Simulation summary

[DFT (LDA)] triclinic C6H4ClNO2 (P1), at 2 GPa: volume per atom = 9.1 Å3/atom [lab value: C6H4ClNO2 (P1) at ambient pressure: volume = 11.08 Å³/atom (90 K, diffraction)]
[N12] rhombohedral IrIn6O12 (R-3): volume per atom = 12.1 Å3/atom